Computed values

| Formula | Symmetry | Case | experimental value | Method | Remark | Calculated energy gap [eV] |
|---|---|---|---|---|---|---|
| Dy2O2Se | P-3m1 | - | - | GGA-PBEsol | - | 0.0 |
| Y3InO | Pm-3m, cubic | - | - | mBEEF | - | 0.0 |
| Sr4Sb2O | I4mm, tetragonal | in the unit cell of Sr4Bi2O | - | DD-RSH-CAM+SOC | - | 1.6 |
| Ta2VCo2Cu | C2/m, monoclinic | - | - | HSEsol | - | 0.0 |
| ZrTa2Pd3Zn6 | Imm2, orthorhombic | - | - | TM | - | 0.0 |
| SnGe | F-43m | - | - | r²SCAN | - | 0.0 |
| Sn3Se4Te2 | P-3m1, trigonal | - | - | r²SCAN-L | - | 0.0 |
| Sr2AuO2Br | R-3m, rhombohedral | - | - | r²SCANh | - | 3.7 |
| NbW2C2 | R-3m, rhombohedral | - | - | HSE06 | - | 0.0 |
| FeRh3Al2 | P4/mmm, tetragonal | +3% uniaxial strain parallel to [100] | - | LDA | - | 0.0 |
| CuPt-ordered In0.5Al0.5P | R3m, rhombohedral | at 1 GPa | In0.5Al0.5P (zincblende random alloy, F-43m): smallest direct gap = 2.6 eV (film, low-temperature optical absorption) | HSE06 | - | 2.0 |
| ordered Mo0.75W0.25O3 | P4, tetragonal | - | - | B3PW91 | - | 1.7 |
| V3MoSe2Te6 | P3m1, trigonal | - | - | rVV10 | - | 0.0 |
| Zr2TiV3O2 | Imm2, orthorhombic | - | - | HSE06 | - | 0.0 |
| ordered Mg0.8Zn0.2Te | I-4m2, tetragonal | - | - | HSE06 | - | 2.8 |
| ordered Cd0.5Zn0.5Se0.5Te0.5 | I212121, orthorhombic | - | - | HSE06 | - | 1.6 |
| Al3As2Sb | P63mc, hexagonal | - | - | HSE06 | - | 1.4 |
| ordered W0.5Mo0.5Pt | P4/mmm, tetragonal | - | - | r²SCAN | - | 0.0 |
| Al2CTe | I-42d | - | - | GGA-PBEsol | - | 0.6 |
| ordered Sn0.75Ge0.25O2 | P-4m2, tetragonal | (110) biaxial strain, ε = -1% | - | GW (G0W0@r²SCAN) | - | 3.2 |
| platinum digermanide | Pnnm, orthorhombic | in the unit cell of PtSi2 | unstrained PtGe2 (Pnnm): band gap = 0 eV (metallic, no gap) | r²SCAN+D3(BJ)+SOC | - | 0.0 |
| LaAuSe2 | Pnnm, orthorhombic | in the unit cell of LaAuS2 | - | HSE06 | - | 1.9 |
| BaZnBO3F | P-6, hexagonal | - | optical gap = 5.56 eV (UV cut-off) | HSE06 | - | 5.5 |
| Hf3GeO8 | C2/m, monoclinic | - | - | DD-r²SCANH | - | 5.0 |
| MoW2Co | Ama2 | - | - | HSE12s | - | 0.0 |
| HgZn2CdTe4 | Pm | - | - | HSE12 | - | 1.6 |
| SrCaO2 | P4/mmm | - | - | evGW@r²SCAN | - | 6.4 |
| NbAs | I41md | +1.2% biaxial strain in the (100) plane | unstrained NbAs (I41md): band gap = 0 eV (metallic, no gap) | TASK | - | 0.0 |
| HgSb2S2Cl2 | C2/m, monoclinic | - | - | rSCAN | - | 1.3 |
| Ti4TaPd3 | P4/mmm | - | - | HISS | - | 0.0 |
| Rh3Si | P4/mmm | - | - | HSE06 | - | 0.0 |
| AgNi2Ga | P4/mmm | on the lattice of PdNi2Ga | - | HSE06 | doubtful: it relaxed to a cell whose proportions differ from the given one's by over 8% | 0.0 |